Simulation summary

Calculations on rhombohedral GaInSc2S6 (R3, No. 146) with SevenNet-l3i5 (machine-learned potential) yield a formation energy from the elements of -1.2 eV atom⁻¹. Calculations on rhombohedral Ga2Cr15Ho2B3 (R-3m, No. 166) with PBE yield a formation energy from the elements of 0.0 eV atom⁻¹. With PBE, we obtain for Sc3TiN4 (Pm-3m) a formation energy from the elements of -1.9 eV atom⁻¹. With PBEsol, we obtain for rhombohedral Fe2RuScO6 (R3, No. 146) a formation energy from the elements of -1.8 eV atom⁻¹. Calculations on tetragonal ordered Hf0.5Zr0.5O2 (P4/mmm, No. 123) with TPSS (remark: doubtful: it includes the strain energy of another functional's geometry) yield a formation energy from the elements of -3.5 eV atom⁻¹. Calculations on GaBPSb (P3m1) with LDA yield a formation energy from the elements of 0.0 eV atom⁻¹. Calculations on orthorhombic RhTe2 (Pnnm, No. 58) with PBEsol yield a formation energy from the elements of -0.4 eV atom⁻¹. With PBEsol, we obtain for Co2FeAl (P4/mmm) a formation energy from the elements of -0.3 eV atom⁻¹. In experiments on Co2FeAl (alloy, Pm-3m), the formation enthalpy is -90 kJ/mol, or -0.2332 eV/atom (298 K, high-temperature direct synthesis calorimetry).